LiCoMnF6 (P321, #150)
functional: r2SCAN
magnetic moment per atom: 0.11 μB per atom

CaCrSi (P6_3/mmc, #194)
functional: PBE
magnetic moment per atom: 0.00 μB per atom

Mn2CoAgSb2 (R3m, #160), using the Mn2CoCuSb2 cell parameters
functional: PBEsol
magnetic moment per atom: 1.33 μB per atom

PtPdNi2 (C2/m, #12)
functional: PBEsol
magnetic moment per atom: 0.51 μB per atom

KNaNiF4 (Fmm2, #42)
functional: LDA
magnetic moment per atom: 0.00 μB per atom

MnNiF4 (Cmmm), -1% biaxial strain in the (001) plane
functional: PBEsol
magnetic moment per atom: 0.50 μB per atom

stannite-type Cu2MnSnS4
functional: LDA
magnetic moment per atom: 0.60 μB per atom
observed: saturation moment per atom 0.5875 μB (in a saturating field, 1.4 K, vibrating-sample magnetometry)

CoFe (R-3m, #166), uniaxially strained by -1.5% along [0001]
functional: PBEsol
magnetic moment per atom: 2.01 μB per atom
observed: unstrained CoFe (CsCl type (B2), Pm-3m): saturation moment per atom 2.35 μB (atomically ordered)

FePd (R-3m, #166), spins antiparallel between neighbouring (10-11) planes
functional: r2SCAN
magnetic moment per atom: 0.00 μB per atom
observed: Fe0.5Pd0.5 (alloy, Fm-3m): saturation moment per atom 1.586 μB

WCo3 (Pmmm, #47), in the ferromagnetic phase
functional: PBEsol
magnetic moment per atom: 0.53 μB per atom

Sr2Fe2GeO7 (P21)
functional: r2SCAN
magnetic moment per atom: 0.00 μB per atom

Mg2CoVO6 (P2_1/m, #11)
functional: PBE+U
magnetic moment per atom: 0.00 μB per atom

PbRuO3 (Pm-3m, #221)
functional: WC
magnetic moment per atom: 0.26 μB per atom

CoPd (Pm-3m, #221)
functional: AM05
magnetic moment per atom: 1.11 μB per atom
observed: CoPd (alloy, Fm-3m): saturation moment per atom 1.165 μB (magnetic induction)

HfVO4 (P-4m2, #115)
functional: r2SCAN
magnetic moment per atom: 0.17 μB per atom

Mn2AsPSe6, sheet
functional: r2SCAN+rVV10
magnetic moment per atom: 0.80 μB per atom

FeCoNi (P3m1, #156)
functional: PBEsol
magnetic moment per atom: 1.67 μB per atom
observed: Fe0.3333Co0.3333Ni0.3333 (alloy, Fm-3m): saturation moment per atom 1.7 μB (5 K, SQUID magnetometry)

Fe2CoNi (P4/mmm), +1% biaxial strain in the (100) plane
functional: PBEsol
magnetic moment per atom: 1.94 μB per atom

ZnCr2O2Se2 (Cm, #8), in the ferromagnetic phase
functional: PBE0
magnetic moment per atom: 0.86 μB per atom

Co4N (Pm-3m), +2.4% uniaxial strain along [111], other dimensions held
functional: PBEsol
magnetic moment per atom: 1.25 μB per atom

TiZn2 (Fd-3m, #227)
functional: PBEsol
magnetic moment per atom: 0.35 μB per atom

Gd9Co7In14 (Fm-3m, #225)
functional: PBE+U
magnetic moment per atom: 2.08 μB per atom

GdYGe2 (Amm2, #38), +1% (100) biaxial strain
functional: PBEsol
magnetic moment per atom: 1.79 μB per atom

AuBe5-type HfNi5, uniaxially strained by +3% along [110]
functional: PBE
remark: doubtful
magnetic moment per atom: 0.08 μB per atom

CaMnBi2 (I-4m2, #119), uniaxially strained by +4.5% along [100]
functional: PBEsol
magnetic moment per atom: 0.00 μB per atom

BaTi3O6 (P4/mmm, #123)
functional: vdW-DF-cx
magnetic moment per atom: 0.17 μB per atom

K2NiF4-type Sr2RuO4
functional: LDA
magnetic moment per atom: 0.00 μB per atom

SrIrCoAs2 (P3_221, #154)
functional: PBE
magnetic moment per atom: 0.00 μB per atom

calcite-type CrBO3
functional: PBE+U
magnetic moment per atom: 0.60 μB per atom

cubic Sr2NiMoO6, external pressure of 4.5 GPa
functional: PBE
magnetic moment per atom: 0.20 μB per atom

rhombohedral BiFeO3 (R3c, #161), external pressure of 5 GPa
functional: HSE06
magnetic moment per atom: 0.00 μB per atom
observed: BiFeO3 (perovskite): saturation moment per atom 0.01 μB (in a saturating field, 5 K, weak ferromagnetism of canted antiferromagnet, epitaxial film, SQUID magnetometry)

CoAgCu (P3m1, #156), [11-20], [0001] shear strain component = +1.5%
functional: PBEsol
magnetic moment per atom: 0.00 μB per atom